{"compound": "monoclinic niobium diphosphide", "space_group": "No. 12", "system": "+1% biaxial strain parallel to (001)", "method": "HSE", "energy relative to the unstrained cell [meV/atom]": 3.575, "mean in-plane stress, positive in tension [GPa]": 3.695}
{"compound": "trigonal AuPd", "space_group": "No. 156", "method": "vdW-DF3-opt2", "volume [Å³ per atom]": 16.2}
{"compound": "KSnSe3", "space_group": "P-1", "method": "r²SCAN", "volume [Å³ per atom]": 32.2}
{"compound": "trigonal ScIn2N3", "space_group": "No. 164", "method": "SOGGA", "bulk modulus [GPa]": 194}
{"compound": "rhombohedral nickel(II) telluride", "space_group": "No. 166", "method": "r2SCAN+rVV10", "remark": "without LO-TO splitting", "highest zone-center phonon [cm⁻¹]": 248}
{"compound": "rhombohedral Ca3Al2S6", "space_group": "No. 146", "method": "GGA-PBEsol", "formation energy [eV per atom]": -1.54}
{"compound": "tetragonal SrAl2Te4", "space_group": "No. 125", "system": "-1% biaxial strain parallel to (110)", "method": "MN15", "computed band gap [eV]": 3.51}
{"compound": "Nb3CuAu2Zn6", "space_group": "Cmmm", "system": "-2.4% uniaxial strain along [010]", "method": "vdW-DF2", "remark": "doubtful", "energy relative to the unstrained cell [meV/atom]": 1.258}
{"compound": "cristobalite-type boron arsenate", "space_group": "No. 82", "system": "+2.4% biaxial strain parallel to (110)", "method": "GGA-PBEsol", "remark": "without LO-TO splitting", "highest zone-center phonon [cm⁻¹]": 940}
{"compound": "trigonal MgLaCuP2", "space_group": "No. 156", "method": "PET-OMAD-S (machine-learned potential)", "volume [Å³ per atom]": 19.9}
{"compound": "Ba4AsSe2Cl", "space_group": "P2/m", "method": "PET-MAD-S 1.6+D3(BJ) (machine-learned potential)", "formation energy [eV per atom]": -2.24}
{"compound": "fluorite-type nickel disilicide", "system": "-2.25% equibiaxial strain in (110), other strain components zero", "method": "CHGNet 0.3.0 (machine-learned potential)", "remark": "without LO-TO splitting", "highest zone-center phonon [cm⁻¹]": 331}
{"compound": "monoclinic GeAlGaO4", "space_group": "No. 9", "method": "AM05", "remark": "doubtful: it includes the strain energy of another functional's geometry", "energy of mixing from GeGa2O4 and GeAl2O4 in the Ama2 structure [meV/atom]": 5.324}
{"compound": "Heusler TiPd2In", "method": "optB88-vdW", "remark": "without LO-TO splitting", "highest zone-center phonon [cm⁻¹]": 177}
{"compound": "MgV2O6", "space_group": "C2/m", "system": "-0.8% biaxial strain in the (001) plane", "method": "DD-r2SCANH", "remark": "doubtful: this method may have relaxed the cell to another structure than the given one", "computed smallest direct gap [eV]": 5.453}
{"compound": "tetragonal CaCu2SiP", "space_group": "No. 107", "method": "optB88-vdW", "formation energy [eV per atom]": -0.56}
{"compound": "cubic LiTaOsGe", "space_group": "No. 216", "method": "WC", "volume [Å³ per atom]": 14.2}
{"compound": "ScAg2Al3", "space_group": "P6/mmm", "method": "AM05", "remark": "doubtful: it includes the strain energy of another functional's geometry", "formation energy [eV per atom]": -0.23}
{"compound": "tetragonal Ti3MoGa2", "space_group": "No. 123", "method": "LDA", "density of states within about 0.2 eV of the Fermi level [states/eV per atom]": 0.578}
{"compound": "monoclinic Y2ScCu3O6", "space_group": "No. 12", "method": "GGA-PBEsol", "remark": "doubtful: it relaxed to a cell whose proportions differ from the given one's by over 8%", "formation energy [eV per atom]": -2.40}
{"compound": "tetragonal HfNbMo2", "space_group": "No. 123", "method": "r²SCAN", "phonon-limited resistivity at 300 K [μΩ cm]": 16.1}
{"compound": "tetragonal CsCaSb", "space_group": "No. 129", "method": "optB88-vdW", "formation energy [eV per atom]": -1.03}
{"compound": "tetragonal FeRh2In", "space_group": "No. 123", "system": "-4.5% [100] uniaxial strain", "method": "N12", "computed band gap [eV]": 0.00}
{"compound": "orthorhombic nickel monoaluminide", "space_group": "No. 59", "method": "r²SCAN", "volume [Å³ per atom]": 11.9, "lab value": "NiAl (Pm-3m): volume = 11.96 Å³/atom (diffraction)"}
{"compound": "tetragonal CoPtCu", "space_group": "No. 129", "method": "LDA", "computed band gap [eV]": 0.00}
{"compound": "ZrSn2Se6", "space_group": "R-3", "method": "vdW-DF-cx", "density of states within about 0.2 eV of the Fermi level [states/eV per atom]": 0.332}
{"compound": "NbPtS2Se2", "space_group": "P-3m1", "method": "optB88-vdW", "remark": "without LO-TO splitting", "highest zone-center phonon [cm⁻¹]": 349}
{"compound": "cubic NiPtAl2", "space_group": "No. 225", "method": "HSE12s", "density of states within about 0.2 eV of the Fermi level [states/eV per atom]": 0.281, "mean Fermi velocity [10⁵ m/s]": 10.88, "shear modulus (Hill average) [GPa]": 52.24, "Young's modulus (Hill average) [GPa]": 143.4, "elastic constant C11 [GPa]": 214.1, "elastic constant C12 [GPa]": 175.4}
{"compound": "MgIr3", "space_group": "Imm2", "method": "optPBE-vdW", "volume [Å³ per atom]": 14.9}
{"compound": "monoclinic CoRh3As4", "space_group": "No. 6", "method": "GGA-PBEsol", "density of states within about 0.4 eV of the Fermi level [states/eV per atom]": 0.501, "shear modulus (Hill average) [GPa]": 71.55, "Young's modulus (Hill average) [GPa]": 189.6, "highest zone-centre vibration of the computed cell [cm⁻¹]": 289.0, "energy of mixing from RhAs and CoAs in the Pnma structure [meV/atom]": 16.66, "Poisson's ratio (Hill average)": 0.325}
{"compound": "Ba2P", "space_group": "Fm-3m", "method": "rev-vdW-DF2", "formation energy [eV per atom]": -0.89}
{"compound": "hexagonal scandium monoselenide", "space_group": "No. 194", "system": "with the lattice vectors of ScTe", "method": "r2SCAN+rVV10", "density of states within about 0.2 eV of the Fermi level [states/eV per atom]": 0.820, "mean Fermi velocity [10⁵ m/s]": 2.980}